Simulation summary

Calculations on In6AlAs7 (R3m) with PET-MAD-S 1.6+D3(BJ) (machine-learned potential) yield a cell volume per atom of 27.2 Å^3/atom.

Calculations on HfVSi2 (Pmmm, no. 47) with LDA yield a bulk modulus of 159 GPa.

Calculations on Ta2KRbO6 (Amm2, no. 38) with PBEsol yield an electron effective mass of 0.39 m_0.

Calculations on WMoS3Se (P3m1) with LDA yield a calculated electronic band gap of 0.67 eV.

With r2SCAN, we obtain for Cu5IrWTi3 (Amm2, no. 38) a cell volume per atom of 13.7 Å^3/atom.

With PBE, we obtain for HfTiO4 (I-4m2) (at 10 GPa) a calculated direct gap Eg,dir of 2.631 eV.

With PET-OMat-S (machine-learned potential), we obtain for alpha′-digallium trisulfide (Cc, no. 9) a cell volume per atom of 22.7 Å^3/atom. Experiment gives Ga2S3 (Cc) a volume of 21.34 Å³/atom (294 K, diffraction).

Calculations on Ta2NS (Amm2) with PBE yield a cell volume per atom of 14.2 Å^3/atom.

Calculations on lutetium orthotantalate (Pmn21, no. 31) with SevenNet-0 (machine-learned potential) (remark: without LO-TO splitting) yield an ω_max(Γ) of 949 cm^-1.

Calculations on B2 MnAu (Pm-3m) (-1.5% biaxial strain in the (111) plane) with PBE yield a cell volume per atom of 16.1 Å^3/atom.

With MACE-MPA-0 (machine-learned potential), we obtain for Mg4PbP2Bi2 (P4/mmm) a GH of 13.20 GPa, an E_Hill of 35.82 GPa, a C11 of 65.95 GPa, a C12 of 34.38 GPa, a C13 of 31.00 GPa and a C33 of 53.40 GPa.

Calculations on HgCaOS (P63mc, no. 186) ((0001) plane strained biaxially by +1.6%, remaining dimensions unchanged) with PBEsol yield a calculated direct gap Eg,dir of 0.730 eV.

Calculations on MnVRbO6 (Imma, no. 74) ((100) plane strained biaxially by +2.25%, remaining dimensions unchanged) with LDA yield a D(E) averaged from about 0.4 eV below to about 0.4 eV above EF of 0.440 states/eV per atom, a spin polarisation in the vicinity of the Fermi level of 72.79 %, a largest on-site spin moment of 0.822 Bohr magnetons and a mean in-plane stress (negative in compression) of 6.858 GPa.

With PET-MAD-S 1.6 (machine-learned potential), we obtain for MgZn4O5 (Imm2) (+1.2% uniaxial strain along [010]) a cell volume per atom of 11.8 Å^3/atom.

Calculations on rock-salt YS (Fm-3m) (at 3 GPa) with WC yield a cell volume per atom of 19.9 Å^3/atom. In the lab, YS (Fm-3m) at ambient pressure shows a volume of 20.65 Å³/atom (diffraction).

With PBE, we obtain for Ti2ZrBa3O9 (Pmm2, no. 25) (pressurized to 1.5 GPa) (remark: doubtful) a harmonic mean of the directional hole effective masses of 1.236 m_0.

Calculations on TiNiAl2 (Pmc21) with EAM (force field) yield a lowest zone-centre optic mode frequency (negative when imaginary) of 101.1 cm^-1.

With PBEsol, we obtain for TiTaSi (F-43m, no. 216) a density of 7.584 g/cm^3, a ⟨dNN⟩ of 2.634 Å, a cell parameter a of 6.082 Å and a mean distance between the titanium site and the 8 closest atoms of 2.634 Å.

With PBEsol, we obtain for RhCuAl4 (P4/mmm) a D(E) averaged from about 0.2 eV below to about 0.2 eV above EF of 0.473 states/eV per atom.

Calculations on WMo3O8 (Cmmm) (on the lattice of WRu3O8) with PBE yield a calculated electronic band gap of 0.00 eV.

With PBEsol, we obtain for Pb2ZrTiO6 (R3m) a calculated electronic band gap of 2.58 eV.

With LDA, we obtain for IrNbS (Pmn21) a formation enthalpy of -0.53 eV per atom.

With r2SCAN, we obtain for AlNbO4 (P2/c) (remark: doubtful) a harmonic mean of the directional hole effective masses of 2.195 m_0.

Calculations on Al3Rh (R-3m, no. 166) with PBEsol yield a formation enthalpy of -0.41 eV per atom.

With optB86b-vdW, we obtain for Mn5Si3 (P63/mcm, no. 193) (using the Nb5Si3 cell parameters) a spin polarisation in the vicinity of the Fermi level of -28.79 % and a largest on-site spin moment of 3.152 Bohr magnetons.

Calculations on NbMoTe3 (P21/m) (on the lattice of NbMoSe3) with SCAN yield a calculated electronic band gap of 0.00 eV.

Calculations on Co2SiGe (P4/mmm, no. 123) (-1% axial strain in the [110] direction) with LDA (VWN) yield a total magnetic moment per atom of 0.23 μB/atom.

With PBEsol, we obtain for Mo4ZrTa (F-43m, no. 216) (pressurized to 10 GPa) a calculated electronic band gap of 0.00 eV.

With GW (G₀W₀@PBE), we obtain for CuAu-ordered AlGaN2 a calculated direct gap Eg,dir of 4.306 eV.

Calculations on SnBiSbSe4 (R3m) (+1% uniaxial strain along [0001]) with WC yield a D(E) averaged from about 0.2 eV below to about 0.2 eV above EF of 0.377 states/eV per atom.

With RPBE, we obtain for Ga2PSb (P3m1, no. 156) a D(E) averaged from about 0.2 eV below to about 0.2 eV above EF of 0.053 states/eV per atom.

Calculations on SnTa3S6 (P63/mcm, no. 193) ((0001) plane strained biaxially by -2%) with CHGNet 0.3.0 (machine-learned potential) yield a strain energy per atom of 7.403 meV atom⁻¹ and a mean in-plane stress (negative in compression) of -2.854 GPa.